Task: estimate the r2SCAN+rVV10 result for CuPt2Se4 (space group P2/m) (remark: without scattering by electrons).
Answer: phononic thermal conductivity κph parallel to the crystallographic a axis at room temperature from the BTE at the r2SCAN level 8.43 W/(m·K), b-axis lattice thermal conductivity at room temperature from the Boltzmann transport equation with r2SCAN 8.94 W/(m·K), lattice thermal conductivity along the c axis at room temperature (BTE, r2SCAN) 6.75 W/(m·K), average lattice thermal conductivity κL at room temperature without isotope scattering (Boltzmann transport equation, r2SCAN) 8.31 W/(m·K) and LTC in the direction of easiest heat flow at room temperature from the phonon Boltzmann equation at the r2SCAN level 8.99 W/(m·K)

Task: estimate the r2SCAN meta-GGA result for Y2NpS3 (space group I4/mmm).
Answer: density 6.57 g/cm3, E_compound − E_competing phases 1 meV/atom, energy of cohesion 5.78 eV atom⁻¹ and electronic DOS g(EF) 0.54 per eV per atom

Task: estimate the r2SCAN, from the optical spectrum result for HoWC2 (space group Pnma).
Answer: Drude plasma frequency 3.31 eV

Task: estimate the HSE06 hybrid DFT result for ScVO2(SeO3)2 (space group P21/c) (element: Li).
Answer: average binding energy of interstitial Li 2.76 eV, average lithium insertion voltage 2.76 V, ΔV/V0 on Li insertion 1.4 % and computed energy gap Eg of the lithium-filled host 3.38 eV

Q: What does r2SCAN meta-GGA give for ZnBeTe2 (space group I-42d)?
A: The density is 5.37 g/cm3, the E_compound − E_competing phases is 7 meV/atom and the energy of cohesion is 2.96 eV atom⁻¹.

Q: What does ensemble Monte Carlo (on r2SCAN's valleys corrected by HSE06, with an input set by hand) give for BaAl2Te4 (space group P4/nbm) (bands: hse06, direction: fastest, kelvin: 300, field: 100, length: 50, screening: 0.069) (remark: with an input chosen by hand)?
A: The maximum of the electron velocity–field curve is 0.95 10⁷ cm/s, the field required for 90% of maximum electron velocity is 65 kV/cm, the field Ep at the maximum of the electron velocity-field characteristic is 91 kV/cm, the electron velocity roll-off from the peak field Ep to 2E_p is 22 %, the electron drift velocity at 100 kV/cm is 0.95 10⁷ cm/s and the average energy per electron in an electric field of 100 kV/cm is 0.250 eV.

Task: estimate the HSE06 hybrid DFT result for V2SiO5 (space group I4_1/amd) (remark: without scattering by spins).
Answer: phonon thermal conductivity along a at room temperature from the BTE with HSE06 force constants 18.27 W/(m·K), κL along b at room temperature (BTE, HSE06) 18.27 W/(m·K), lattice thermal conductivity along the c axis at room temperature (BTE, HSE06) 8.46 W/(m·K), orientation-averaged phonon thermal conductivity at room temperature excluding phonon-isotope scattering (BTE with the HSE06 hybrid functional) 15.02 W/(m·K) and phonon thermal conductivity in the direction of highest conductivity at room temperature from HSE06 Boltzmann transport calculations 18.27 W/(m·K)

Task: estimate the r2SCAN+rVV10 result for BiTa3O9 (space group Pnma).
Answer: enthalpy of formation -2.83 eV atom⁻¹

Q: What does r2SCAN+rVV10 give for the (1 0 0) face of CsAsTe2 (space group P2_1/c)?
A: The surface energy per unit area is 0.19 J/m².

Task: estimate the r2SCAN meta-GGA result for the (2 1 1) face of ZrNi4P2 (space group P4_2/mnm) (spin polarisation off).
Answer: surface energy per unit area 1.85 J/m²

Q: What does Meep, on r2SCAN with the gap of HSE06 give for CuPdF4 (space group P2_1/c)?
A: The polarization extinction ratio (PER) of the wire grid at 193 nm is 2.5 dB and the WGP transmittance at 193 nm is 71 %.

Q: What does r2SCAN, for the best-conducting or the mean polarisation give for Ti2V3C4 (space group C2/m) (remark: above a zero of ε1 at 0.84 eV that is too damped to count)?
A: The lowest plasmon energy for the electric field along the most conductive direction or averaged over directions is 12.23 eV.

Task: estimate the Boltzmann equation in PET-MAD, on a structure that the potential relaxed and DFT didn't result for silver gallium sulfide (AgGaS2) (space group I-42d) (temperature: 300).
Answer: relative weight of the Wigner coherence term in κ_lat at room temperature (BTE with an ML interatomic potential) 14.23 %, four-phonon scattering rate normalized to the total rate for heat-carrying phonons at room temperature (BTE with MLP force constants) 31.0 %, phonon MFP at 50% of cumulative κL at room temperature from the Boltzmann transport equation with an MLIP 8.2 nm, lattice thermal conductivity along the a axis at room temperature from the Boltzmann transport equation with a machine learning interatomic potential 0.88 W/(m·K), lattice thermal conductivity κb at room temperature from BTE calculations with an ML potential 0.88 W/(m·K) and lattice thermal conductivity along the c axis at room temperature (BTE, MLIP) 0.86 W/(m·K)
Measurements on it find a thermal conductivity of 1.5 W/(m K) (in the basal plane, 300 K) and a thermal conductivity of 1.4 W/(m K) (along c, 300 K).

Task: estimate the an optimally tuned hybrid (PBE-based) result for RbLa2Ti2NbO10 (space group P4mm).
Answer: tuned short-range exact-exchange mixing parameter 26.3 % and ⟨r²⟩ − ⟨r⟩² of the Wannier function used for tuning 1.20 Å²

Q: What does r2SCAN meta-GGA give for Fe2CuGe2 (space group Pnma)?
A: The density is 7.80 g/cm3, the E_compound − E_competing phases is 114 meV/atom, the energy of cohesion is 4.12 eV atom⁻¹ and the electronic DOS g(EF) is 0.37 per eV per atom.

Task: estimate the r2SCAN meta-GGA result for TiWB2 (space group Amm2).
Answer: Fermi velocity (RMS average) 5.44 10⁵ m/s, Drude plasma frequency for E ∥ a 4.02 eV, Drude plasma frequency for E ∥ b 3.15 eV and ωp,c 3.99 eV

Q: What does r2SCAN meta-GGA give for La3O3S (space group R-3)?
A: The density is 5.58 g/cm3, the E_compound − E_competing phases is 20 meV/atom and the energy of cohesion is 6.65 eV atom⁻¹.

Q: What does r2SCAN meta-GGA give for hafnium trisulfide (HfS3) (space group P2_1/m)?
A: The electronic dielectric permittivity εel (r2SCAN meta-GGA) is 6.96.

Task: estimate the phonons at Γ and the response to a field (r2SCAN+rVV10) result for ordered Mg0.25Zn0.75Se (space group I-42m).
Answer: low-frequency dielectric constant used as input to AMSET 8.6 and effective polar optical phonon energy 33 meV

Task: estimate the r2SCAN+U result for Li5Cu2Fe5O12 (space group C2).
Answer: bulk elastic modulus 136 GPa

Q: What does r2SCAN meta-GGA give for Y4Pd2InGe4 (space group C2/m)?
A: The magnetic moment is 0.00 μ_B/atom.

Q: What does r2SCAN meta-GGA give for LiMg2Ga (space group Fm-3m)?
A: The volume is 18.0 Å³/atom.
In the lab, it shows a volume of 17.72 Å³/atom (diffraction).

Q: What does r2SCAN+rVV10 give for Ba2Ag2HfSe5 (space group C2/m)?
A: The magnetic moment is 0.00 μ_B/atom.

Task: estimate the r2SCAN meta-GGA result for the (21-30) face of Zr5Sn3N (space group P6_3/mcm).
Answer: surface energy per unit area 1.56 J/m²